First-principles data

| Crystal | Space group | Case | Theory | Remark | Result | lab value |
|---|---|---|---|---|---|---|
| rhombohedral Rb₃TeO₃F₃ | R3 | - | r²SCAN+D4 | - | calculated minimum direct band gap 3.542 eV | - |
| cubic InNiPdMg | F-43m | - | hybrid DFT (HSE06) | - | formation energy from the elements -0.53 eV atom⁻¹ | - |
| monoclinic Pb₆S₅Se | C2/m | - | DFT (r2SCAN) | - | minimum optical phonon frequency ω_min at the Γ point (imaginary modes negative) 24.51 cm-1 | - |
| monoclinic ordered Mg₂Ta₀.₅Nb₀.₅N₃ | Cm | +2.4% equibiaxial strain in (100), other strain components zero | DFT (r2SCAN) | - | mean NN distance 1.995 Å; shortest Mg–neighbor distance in the first coordination shell 2.109 Å; largest Mg–ligand distance in the first coordination shell 2.196 Å | - |
| orthorhombic NiPtMn₄ | Cmmm | - | DFT (PBEsol) | doubtful | minimum optical phonon frequency ω_min at the Γ point (imaginary modes negative) 140.5 cm-1 | - |
| tetragonal Al₅NP₄ | I-4 | - | DFT (PBEsol) | - | bulk modulus 102 GPa | - |
| tetragonal CuPd₃Mn₄ | P4/mmm | - | DFT (PBEsol) | not the ground state | calculated band gap 0.00 eV | - |
| Mg2Cd2ZnS5 | I-4m2 | - | DFT (PBEsol) | - | minimum optical phonon frequency ω_min at the Γ point (imaginary modes negative) 45.99 cm-1; relative permittivity ε_r (electronic contribution, averaged over directions) 5.298; orientation-averaged phonon thermal conductivity at 300 K 7.409 W/m·K; basal-plane (⊥ c) lattice thermal conductivity at T = 300 K 8.574 W/m·K; average lattice thermal conductivity of the isotopically pure crystal at 300 K 7.625 W/m·K; direction-averaged n(0) 2.302 | - |
| tetragonal ZnAgY₄ | P4/mmm | - | DFT (r2SCAN) | - | ρλ along the c-axis 26.03 10⁻¹⁶ Ω m² | - |
| Rb2AuI | R-3m | - | DFT (r2SCAN) | - | minimum optical phonon frequency ω_min at the Γ point (imaginary modes negative) 43.05 cm-1; relative permittivity ε_r (electronic contribution, averaged over directions) 3.083; direction-averaged n(0) 1.756; optical birefringence (extraordinary minus ordinary) -0.006 | - |
| monoclinic AgBSeS | Cc | - | evGW0@PBEsol | - | calculated band gap 2.47 eV | - |
| trigonal WIn₂Ba₃O₉ | P-3m1 | - | DFT (LDA) | doubtful: it includes the strain energy of another functional's geometry | formation energy from the elements -2.73 eV atom⁻¹ | - |
| TiNiCuAl | F-43m | at 8 GPa | SCAN | - | calculated band gap 0.00 eV | - |
| orthorhombic silicon(IV) selenide | Ibam | at 2 GPa | r²SCAN+rVV10 | - | calculated minimum direct band gap 2.068 eV | - |
| orthorhombic CuRuZr₄ | Cmmm | under biaxial strain of -0.5% in the (100) plane | hybrid DFT (HSE06) | without LO-TO splitting | highest Γ-point phonon frequency 239 cm-1 | - |
| RbRaF6 | Pm-3 | +2% uniaxial strain along [001] | PET-MAD-S 1.6 (machine-learned potential) | - | cell volume per atom 15.2 A^3/atom | - |
| CsAgBr2 | R-3m | - | TM | - | calculated band gap 2.30 eV | - |
| Sr3SnSe4 | Cmmm | - | optB88-vdW | - | cell volume per atom 30.5 A^3/atom | - |
| orthorhombic Ag₃Cu₂ | Immm | - | DFT (PBEsol) | - | formation energy from the elements 0.09 eV atom⁻¹ | - |
| tetragonal Au₂IrRu | I-4m2 | - | r²SCAN+SOC | - | density of states N(E) averaged over approximately E_F ± 0.2 eV 1.087 states/eV per atom | - |
| tetragonal BiPb₂Au₂Sb | P-4m2 | - | WC | doubtful | density of states N(E) averaged over approximately E_F ± 0.4 eV 0.363 states/eV per atom | - |
| cubic LuBa₂SbO₆ | Fm-3m | - | DFT (r2SCAN) | - | theoretical density 7.574 g/cm^3; mean NN distance 2.206 Å; a-axis length 8.365 Å; average nearest-neighbor distance at the 6-coordinate Lu site 2.189 Å | - |
| CuSn | P6/mmm | - | DFT (PBEsol) | - | cell volume per atom 18.8 A^3/atom | CuSn (P63/mmc): volume = 19.33 Å³/atom (diffraction) |
| monoclinic NbLaCa₂O₆ | C2/m | - | DFT (PBEsol) | - | polycrystalline shear wave velocity 3.239 km s⁻¹; Debye temperature (elastic) 448.5 K | - |
| Pb2Cd2S3Se | R-3m | +2.4% shear strain between [1-100] and [0001] | DFT (r2SCAN) | - | strain energy 1.485 meV atom⁻¹; σ_shear 0.828 GPa | - |
| rhombohedral Sr₂AlTaO₆ (strontium aluminum tantalate) | R-3 | at the lattice parameters of Ca₂AlTaO₆ | DFT (r2SCAN) | without LO-TO splitting | highest Γ-point phonon frequency 938 cm-1 | - |
| Sr5CdO6 | C2/m | - | DFT (r2SCAN) | - | average nearest-neighbor distance at the 6-coordinate Cd site 2.501 Å | - |
| orthorhombic AlNiPtCo₂Si | I2₁2₁2₁ | - | DFT (PBEsol) | - | cell volume per atom 13.2 A^3/atom | - |
| AuInS2 | P-4m2 | - | r²SCAN+SOC | - | cell volume per atom 24.0 A^3/atom | - |
| rhombohedral In₇P₂As₃Sb₂ | R3m | - | PET-OMat-S (machine-learned potential) | - | minimum optical phonon frequency ω_min at the Γ point (imaginary modes negative) 21.26 cm-1 | - |
| LiSePS | Pm | - | DFT (PBEsol) | - | average P-site bond length (first coordination sphere) 2.068 Å | - |
| cubic In₄Pd₃Ni | Im-3m | - | PET-OMAD-S (machine-learned potential) | - | bulk modulus 129 GPa | - |